First-principles data

Compound & Space group & System & Theory & Average volume per atom [Å³ per atom] & experiment \\
\hline
U-Rh-Ga compound URhGa$_5$ & P4/mmm, tetragonal & [100] axis strained uniaxially by +0.8% & DFT (r2SCAN) & 18 & - \\
tetragonal Zr$_{5}$S$_{4}$ & I4/m & -0.75% biaxial strain in the (001) plane & DFT (r2SCAN) & 20 & - \\
W3ZrS7Te & P3m1 & -1.6% biaxial strain in the (0001) plane & r2SCAN+D3(BJ) & 19 & - \\
monoclinic SrMgO$_{4}$ & C2/m & at 12 GPa & hybrid DFT (HSE06) & 11 & - \\
BeAg2GeS4 & I-42m & - & vdW-DF3-opt2 & 20 & - \\
BeCu2SiSe4 & Amm2 & - & SevenNet-0 (machine-learned potential) & 20 & - \\
trigonal Al$_{2}$MgGeO$_{6}$ & P$\bar{3}$m1 & -2.4% biaxial strain in the (0001) plane & DFT (LDA) & 10 & - \\
triclinic C$_{4}$H$_{5}$N$_{3}$O$_{5}$ & P$\bar{1}$ & +1.5% biaxial strain in the (001) plane & rVV10 & 10 & unstrained C4H5N3O5 (P-1): volume 9.84 Å³/atom (170 K, diffraction) \\